Calculations on NaLi2Sb (Fm-3m) (carriers: electrons) with full matrix elements in PBEsol, on HSE06's bands yield a mobility of electrons from a full-matrix-element calculation of 210 cm²/(V s).
Calculations on SnSe (C2/m) with DFT-HSE06 yield a calculated bandgap energy of 0.8 eV. Experimentally, SnSe (orthorhombic layered (GeS type), Pnma) has a band gap of 0.8 eV (single crystal, 300 K, optical reflectance).
With G0W0 with the Bethe-Salpeter equation (from r2SCAN), we obtain for Na2TiSe2S (Imm2) (remark: estimated for the indirect exciton, with the direct one at 2.08 eV) a calculated optical band gap (G0W0-BSE) of 1.98 eV.
With DFT-r2SCAN, we obtain for LiScF4 (lithium scandium tetrafluoride) (I4/mcm) an incompressibility of 103 GPa.
Calculations on ThCoBN (P4/nmm) with DFT-r2SCAN yield a bulk resistivity at room temperature of 18 uOhm cm.
Calculations on SrNiSb (P63/mmc) with DFT-r2SCAN yield a crystallographic density Dx of 5.86 g cm⁻³, a cohesive energy (E_coh) of 3.72 eV atom⁻¹ and a N(EF) of 0.719 per eV per atom.
With DFT-r2SCAN, we obtain for Ga2SnO4 (Ama2) (non-spin-polarized) a crystallographic density Dx of 5.18 g cm⁻³ and a cohesive energy (E_coh) of 4.68 eV atom⁻¹.
With a calculation of effective masses (r2SCAN on HSE06+D3's structure, without spin-orbit coupling), we obtain for In3AsSe2S (Amm2) an average effective mass of holes of 0.85 m₀, an electron DOS mass of 0.13 m₀, an effective electron mass mn* in the direction of lowest mass of 0.12 m₀, an electron effective mass in the heaviest direction of 0.16 m₀, a CB to CB+1 separation ΔE at the CBM k-point of 0.81 eV and a hole density-of-states effective mass of 1.98 m₀.
Calculations on Y2CuO2 (I4/mmm) with r2SCAN, from the optical spectrum yield a free-carrier plasma energy of 3.87 eV.
With DFT-r2SCAN, we obtain for SrZn3ZrN4 (P42/m) a V/N of 14 A^3/atom.
With DFT-r2SCAN, we obtain for Ba2MgSi (P4/nmm) a crystallographic density Dx of 3.66 g cm⁻³ and a cohesive energy (E_coh) of 2.93 eV atom⁻¹.
Calculations on In3S4 (Fd-3m) with r2SCAN+rVV10 yield a crystallographic density Dx of 4.72 g cm⁻³, an energy above the convex hull of competing phases of 72 meV atom⁻¹, a cohesive energy (E_coh) of 3.57 eV atom⁻¹ and a N(EF) of 0.31 per eV per atom.
With DFT-PBEsol, we obtain for Mg2PdPt (P4/mmm) a minimum eigenvalue of the electron-phonon resistivity tensor ρe-ph at room temperature of 2.68 uOhm cm, a maximum-to-minimum directional resistivity ratio of 1.51, a phonon-limited electrical resistivity at 77 K from the Ziman formula of 0.64 uOhm cm, a phonon-limited TCR at room temperature of 0.36 % per K, an electron mean free time in the Drude model at room temperature of 35.6 fs and a Drude plasma frequency ωp from PBEsol of 6.30 eV.
With r2SCAN, from the optical spectrum, we obtain for SrMgSb2 (P4/nmm) a free-carrier plasma energy of 4.41 eV.
With GW (G0W0 from r2SCAN), we obtain for ThNCl (thorium nitride chloride) (P4/nmm) (start: r²SCAN) a calculated bandgap energy of 4.1 eV. In experiments on it, the band gap is 3.79 eV (UV-vis diffuse reflectance).
Calculations on Li3CdO (R3m) with DFT-r2SCAN yield an E_form of -1.1 eV atom⁻¹.
With r2SCAN+U, we obtain for Tl2Mn2O7 (Fd-3m) a largest atomic magnetic moment of 2.70 μB, a magnetization of 0.57 T and an energetic preference for ferromagnetism over the lowest-lying alternative ordering of 19 meV per magnetic atom. Experiment gives it an ordered moment of 2.5 μB (polycrystal, for Mn, 50 K, neutron powder diffraction) and a saturation magnetisation of 0.4 T.
Calculations on NaInSnTe4 (I-4) with DFT-PBEsol yield a magnetic moment per atom of 0.0 μB/atom.
Calculations on MgVO(PO4)F2 (Aea2) with DFT-r2SCAN (remark: without LO-TO splitting) yield a highest-frequency Γ mode without LO–TO splitting of 1146 cm^-1.
Calculations on KH2F3 (Immm) with DFT-r2SCAN yield an E_form of -2.2 eV atom⁻¹. Measurements on KH2F3 (phase not stated) find a formation enthalpy of -296.7 kcal/mol, or -2.144 eV/atom (298 K).
With linear response in PBEsol, we obtain for LuTaW4 (F-43m) a λ of 0.20.
Calculations on Th2AsS (P63/mmc) with DFT-r2SCAN yield an E_form of -1.7 eV atom⁻¹.
Calculations on high-pressure orthorhombic iron tetraphosphide with DFT-r2SCAN yield an optical dielectric constant of 17.28, a wavenumber of the softest optical phonon of 176 cm^-1, a maximum zone-center phonon frequency with LO-TO splitting of 527 cm^-1, a mean Born effective charge Z* of iron of -5.84 e and a maximum refractive index n over all polarization directions of 4.24.
With DFT-r2SCAN, we obtain for Ag5Au3S4 (R-3m) a magnetic moment per atom of 0.0 μB/atom.
Calculations on Lu2ScIr3 (P-3m1) with isotropic Eliashberg theory in PBEsol yield an isotropic Eliashberg Tc of 0.0 K.
With DFT-r2SCAN, we obtain for CaWO4 (calcium tungstate) (P2/c) a V/N of 13 A^3/atom. Experiment gives CaWO4 (I41/a) a volume of 13.04 Å³/atom (298 K, diffraction).
With DFT-r2SCAN, we obtain for Cs2BiH (Cmcm) an E_form of -0.4 eV atom⁻¹.
With r2SCAN+rVV10, we obtain for RbLiCl2 (I-42d) a crystallographic density Dx of 2.61 g cm⁻³, an energy above the convex hull of competing phases of 39 meV atom⁻¹ and a cohesive energy (E_coh) of 3.44 eV atom⁻¹.
With r2SCAN+rVV10, we obtain for CaBeF4 (calcium fluoroberyllate) (I41/amd) a static dielectric constant κ of 5.
With DFT-r2SCAN, we obtain for TlPb3S4 (Fm-3m) a magnetic moment per atom of 0.0 μB/atom.
With DFT-r2SCAN, we obtain for HoCuSnCl6 (R3) an E_form of -1.6 eV atom⁻¹.
With r2SCAN, from the Fermi surface, we obtain for CrB-type scandium monosilicide (Cmcm) an average unscreened plasma frequency of 4.05 eV.